PBE+D3(BJ) run on HfZrS3Se [Cm] finished: formation energy = -1.61 eV atom⁻¹
DFT-PBE run on CoNiB2 [Amm2, no. 38] (remark: doubtful: it includes the strain energy of another functional's geometry) finished: formation energy = -0.31 eV atom⁻¹
DFT (LDA) run on La3Pb7 [Cmmm, no. 65] finished: formation energy = -0.60 eV atom⁻¹
DFT-PBEsol run on Pd3Ni3Ge2Si [Pm] finished: formation energy = -0.51 eV atom⁻¹
SevenNet-0 (machine-learned potential) run on Li2TaNbO6 [R3, no. 146] finished: formation energy = -2.63 eV atom⁻¹
PBE+D3(BJ) run on ZnTe [F-43m] finished: formation energy = -0.38 eV atom⁻¹; vs measured: formation enthalpy -28.5 kcal/mol (298 K)
PBE+D3(BJ) run on CdZn5S4Se2 [Cm] (remark: doubtful: it includes the strain energy of another functional's geometry) finished: formation energy = -0.75 eV atom⁻¹
PET-MAD-S 1.6 (machine-learned potential) run on Nb6CN2 [P312, no. 149] finished: formation energy = -0.91 eV atom⁻¹
DFT (LDA) run on Ru2Pt [Immm, no. 71] (remark: doubtful: it includes the strain energy of another functional's geometry) finished: formation energy = 0.05 eV atom⁻¹
DFT-PBEsol run on Mg2Cd3O5 [Cm, no. 8] finished: formation energy = -1.67 eV atom⁻¹
PBE+D3(BJ) run on VSn2S6 [C2/m, no. 12], nanosheet, 1 layer finished: formation energy = -0.52 eV atom⁻¹
SevenNet-0 (machine-learned potential) run on PdCo3Ni3AgIn4 [Pm] finished: formation energy = 0.08 eV atom⁻¹
DFT-PBEsol run on VNbSe5 [P2/m] finished: formation energy = -0.32 eV atom⁻¹
DFT-r2SCAN run on ZrTiO4 [I41/a, no. 88] finished: formation energy = -3.53 eV atom⁻¹; vs measured: ZrTiO4 (orthorhombic alpha-PbO2 type, disordered, Pbcn): formation enthalpy -2015 kJ/mol (powder, 298 K, oxide-melt solution calorimetry with tabulated oxide enthalpies)
DFT (LDA) run on NbMoSe4 [Pmma, no. 51] (remark: doubtful: it includes the strain energy of another functional's geometry) finished: formation energy = -0.78 eV atom⁻¹
SevenNet-0 (machine-learned potential) run on PbAs2O6 [P-31m, no. 162] finished: formation energy = -1.31 eV atom⁻¹